Simulation summary

formula; space group; system; theory; remark; result; lab value
La₄Mg₃Ga; R3̄m; -; HSE06 hybrid DFT; -; minimum optical phonon frequency ω_min at the Γ point (imaginary modes negative) 63.56 1/cm; -
Pb₄Se₂STe; Cm; [001] axis strained uniaxially by +2%; PET-MAD-S 1.6 (machine-learned potential); -; volume 30.4 Å³/atom; -
RbLiTe; P6̄m2; -; LMBJ; -; effective mass of electrons 0.36 m_e; -
Ag2Cu; I4/mmm; -; HISS; -; volume 15.9 Å³/atom; -
HfPt2Au; I4/mmm; -0.5% biaxial strain in the (001) plane; r2SCAN meta-GGA; -; "density of states N(E) averaged over approximately EF ± 0.2 eV 0.280 states/eV per atom; Fermi-surface average of vF 7.090 10⁵ m/s; strain energy 0.745 meV/atom; half-trace of the in-plane stress tensor (compression negative) -1.398 GPa"; -
NiAs-type MgO; P6₃/mmc; -; DFT (PBEsol); -; volume 9.5 Å³/atom; MgO (Fm-3m): volume 9.34 Å³/atom (diffraction)
Pb₃S₂Se; I4/mmm; -; MACE-MPA-0 (machine-learned potential); without LO-TO splitting; highest Γ-point phonon frequency 187 1/cm; -
Pb₄SSeTe₂; R3̄m; -; DFT (PBEsol); without LO-TO splitting; highest Γ-point phonon frequency 187 1/cm; -
SnGeO₂; P4mm; biaxially strained by -4.5% in the (001) plane; r²SCAN+rVV10; -; "strain energy 48.75 meV/atom; half-trace of the in-plane stress tensor (compression negative) -12.12 GPa"; -
Cu2HfAs2; P-3m1; -; MACE-MPA-0 (machine-learned potential); -; minimum optical phonon frequency ω_min at the Γ point (imaginary modes negative) 74.39 1/cm; -
TiRhCuGa; F4̄3m; biaxially strained by +2.4% in the (111) plane; DFT-LDA; -; "density of states N(E) averaged over approximately EF ± 0.2 eV 0.808 states/eV per atom; Fermi-surface average of vF 2.760 10⁵ m/s; strain energy 14.22 meV/atom; half-trace of the in-plane stress tensor (compression negative) 7.240 GPa"; -
Mg₃HgS₄; P4̄3m; at 3 gigapascals; r2SCAN meta-GGA; -; "a-axis length 5.633 Å; mass density 3.732 g/cm^3; average nearest-neighbor distance ⟨dNN⟩ 2.425 Å; shortest Hg–X distance (X in the first shell) 2.533 Å; largest Hg–ligand distance in the first coordination shell 2.533 Å; volume change -4.427 %"; -
ScInAuAl; Pmmm; -; PET-MAD-S 1.6 (machine-learned potential); -; volume 18.9 Å³/atom; -
Zr2VN; Immm; -; DFT (PBEsol); -; "Poisson's ratio from the Hill-averaged bulk and shear moduli 0.312; isotropic aggregate VP 6.190 km s⁻¹; polycrystalline transverse sound velocity 3.232 km s⁻¹; Debye characteristic temperature from elastic data 430.0 K"; -
W2Mo3; R-3m; -; DFT (PBEsol); -; volume 15.5 Å³/atom; -
RbCdSbBr2Cl4; C2; -; PET-OMat-S+D3(BJ) (machine-learned potential); -; volume 33.4 Å³/atom; -
LaNiGa₃; I4mm; -; LDA (VWN); -; density of states N(E) averaged over approximately EF ± 0.2 eV 0.502 states/eV per atom; -
AlIn₃AsSb₃; Cm; -; rSCAN; -; calculated VBM–CBM gap 0.38 eV; -
Mg₂STe; I4̄2d; -; r2SCAN meta-GGA; without LO-TO splitting; highest Γ-point phonon frequency 330 1/cm; -
Ca₂WSeO₈; I4̄; -; DFT (PBEsol); -; volume 12.6 Å³/atom; -
CdB₂C₂; Pnnm; -; SOGGA; -; ΔHf 0.34 eV per atom; -
CsInI2; R-3m; -; r2SCAN meta-GGA; -; reciprocal of the direction-averaged inverse hole effective mass 1.564 m_e; -
Sc₂GaN₃; I4/mmm; biaxially strained by -1% in the (001) plane; DFT (PBEsol); -; minimum optical phonon frequency ω_min at the Γ point (imaginary modes negative) 102.7 1/cm; -
BiSbGeO₅; Cm; [001] axis strained uniaxially by +1.6%; DFT (PBEsol); -; calculated minimum direct band gap 2.199 eV; -